Simulation summary

Formula & Symmetry & System & Theory & Result & measured \\
\hline
ordered TiGa$_{0.5}$Al$_{0.5}$ & Cmmm & uniaxial strain ε = +1.5% along [010] & DFT (PBEsol) & mean atomic volume 16 Å³/atom & - \\
Cs$_3$TaO$_8$ & I$\bar{4}$2m & - & r2SCAN meta-GGA & E$_{form}$ -1.6 eV per atom & - \\
Ti$_4$PtSi$_3$ & Pm & - & SevenNet-l3i5 (machine-learned potential) & G$_{VRH}$ 54.87 GPa; Young's modulus E in the Hill approximation 146.9 GPa & - \\
ordered In$_{0.5}$Al$_{0.5}$P & R3m & uniaxial strain ε = -1.2% along [11$\bar{2}$0] & DFT-LDA & CBM effective mass 0.36 m_0 & - \\
In$_2$Cu$_3$Sn$_2$ & C2/m & - & WC & electronic density of states near the Fermi level (within about 0.2 eV) 0.403 states/eV per atom & - \\
Cs$_2$HgO$_2$ & I4/mmm & biaxially strained by -1% in the (001) plane & PET-MAD-S 1.6 (machine-learned potential) & mean atomic volume 28 Å³/atom & unstrained Cs2HgO2 (I4/mmm): volume = 27.46 Å³/atom (diffraction) \\
8H-zinc sulfide & P6$_3$mc & biaxially strained by -2% in the (0001) plane & DFT (PBE) & CBM effective mass 0.18 m_0 & unstrained ZnS (phase not stated): electron mass = 0.28 m_e (at Γ) \\
BiSbSe$_2$Te & - & freestanding sheet & DFT (PBEsol) & conduction band minimum below the vacuum level 4.8 eV & - \\